Computed values

When GaAl5P3As3 (P3m1) is calculated with HSE06, the computed minimum direct energy gap is 2.542 eV.
We ran PBEsol on Fe4Co3Ni (Cmmm) and found that its net spin moment is 2.14 μB/atom.
We ran GW (G₀W₀@PBE) on zinc-blende ZnS (F-43m) and found that its computed minimum direct energy gap is 3.387 eV. Experiment gives ZnS (F-43m) a band gap of 3.6 eV (sphalerite, at Γ).
We ran revPBE on ordered SrTi0.5Hf0.5O3 (P4/mmm) and found that its volume per atom is 13.5 A^3/atom.
When MgTl2N2 (R-3m) is calculated with PBE, the volume per atom is 16.2 A^3/atom.
We ran PET-OMAD-S (machine-learned potential) on rock-salt SnSb and found that its longitudinal sound velocity v_l (polycrystalline) is 3.579 km/s, its v_t (polycrystal) is 1.956 km/s and its Debye characteristic temperature from elastic data is 213.5 K. Measurements on SnSb (rhombohedral, incommensurately modulated superlattice, R-3m) find a Debye temperature of 208 K (calorimetric, specific heat).
We ran B3LYP on BN (P-6m2) and found that its computed minimum direct energy gap is 6.205 eV. When BN (hexagonal (layered), P63/mmc) is measured, the smallest direct gap is 6.42 eV (film, 300 K, photocurrent excitation spectroscopy).
When a freestanding sheet of SnBiSbTe4 (+1.5% biaxial strain in its plane) is calculated with WC, the ionisation energy is 5.13 eV.
When SnReS2Se2 (P3m1) is calculated with vdW-DF-C09, the DOS within ~0.2 eV of E_F is 0.526 states/eV per atom.
We ran PBEsol on Ba2NiMoSe6 (Fm-3m) (remark: doubtful) and found that its maximum atom-resolved spin moment is 0.784 Bohr magnetons.
We ran PBE on MgZn5O6 (R3) and found that its directionally averaged hole effective mass (harmonic mean) is 0.601 m₀.
When SrZrO2Se (P4/mmm) is calculated with GW (G₀W₀@PBEsol), the computed band gap E_g is 2.89 eV.
When Ba2AgAuBi2 (P-6m2) is calculated with B3LYP, the computed band gap E_g is 0.00 eV.
When WCrO6 (Cmm2) (+3.6% shear strain between [010] and [001]) is calculated with PBE, the computed minimum direct energy gap is 0.884 eV.
We ran LDA on Al3PAs2 (P3m1) and found that its electron effective mass m* is 0.32 m₀.
We ran PET-OMat-S (machine-learned potential) on GaAlNP (Pm) and found that its lowest Γ-point phonon frequency excluding acoustic modes (imaginary reported as negative) is 71.80 cm-1.
We ran r2SCAN on HfO2 (P42/nmc) (remark: doubtful: it includes the strain energy of another functional's geometry) and found that its ΔE (vs. P21/c phase) is 47.38 meV/atom.
When B2 NiGa (Pm-3m) is calculated with PBEsol, the bulk modulus is 177 GPa.
When Ba2CaWO6 (I4/m) is calculated with vdW-DF (remark: doubtful), the directionally averaged hole effective mass (harmonic mean) is 2.425 m₀.
We ran SCAN on Li2ZnSnS4 (Pmn21) and found that its electron effective mass m* is 0.31 m₀.
We ran rigid-ion Morse (force field) on ordered Ba0.5Sr0.5ZrO3 (Amm2) (remark: doubtful; without LO-TO splitting) and found that its highest Γ-point phonon frequency is 871 cm-1.
When SnZnO2 (P-4m2) is calculated with PBE, the volume per atom is 15.7 A^3/atom.
When SrMg2CO (P3m1) (-2.4% biaxial strain in the (10-10) plane) is calculated with PBEsol, the volume per atom is 15.0 A^3/atom.
We ran r2SCAN on LaNbO4 (Cmmm) and found that its electron effective mass m* is 0.77 m₀.
When Ta4GeC3 (P-43m) (+1.5% uniaxial strain along [001]) is calculated with PET-OMAD-S (machine-learned potential), the strain energy is 1.476 meV/atom and the uniaxial stress (tension positive) is 1.464 GPa.
When GeSi2O6 (C222) (at 3 GPa) is calculated with PW91, the electron effective mass m* is 0.56 m₀.
When half-Heusler TaFeSb (F-43m) is calculated with PBEsol, the directionally averaged hole effective mass (harmonic mean) is 0.927 m₀, the Voigt–Reuss–Hill shear modulus is 95.72 GPa, the polycrystalline Young's modulus (Hill) is 246.4 GPa, the elastic stiffness c11 is 356.9 GPa and the elastic stiffness c12 is 111.0 GPa.
When ZrAg (R-3m) is calculated with PBEsol, the DOS within ~0.2 eV of E_F is 1.049 states/eV per atom, the average band velocity magnitude at E_F is 3.762 10⁵ m/s and the ΔE (vs. P4/nmm phase) is 216.7 meV/atom.
We ran PBE+D3(BJ) on Sn2S3Se (P3m1) (remark: doubtful: it relaxed to a cell whose proportions differ from the given one's by over 8%) and found that its computed band gap E_g is 0.00 eV.
When α-CoSO4 is calculated with PBE, the volume per atom is 11.6 A^3/atom. In experiments on CoSO4 (Pnma), the volume is 11.45 Å³/atom (diffraction).
We ran MACE-MPA-0 (machine-learned potential) on Rh3Si2 (P-3m1) (-1% biaxial strain in the (0001) plane) and found that its volume per atom is 14.0 A^3/atom.
When Sc2FeSe4 (Fd-3m) is calculated with PET-OMat-S (machine-learned potential), the volume per atom is 24.0 A^3/atom.